Compound & Space group & Case & Theory & Theoretical minimum direct band gap [eV] & experiment \\
\hline
scandium orthoniobate & Pnc2, no. 30 & - & r²SCAN & 3.821 & ScNbO4 (monoclinic wolframite-type, P2/c): band gap 4.8 eV (powder, UV-vis diffuse reflectance) \\
zincblende carborundum & - & +1% biaxial strain in the (110) plane & rSCAN & 4.933 & unstrained SiC (cubic, F-43m): smallest direct gap 6.0 eV (300 K) \\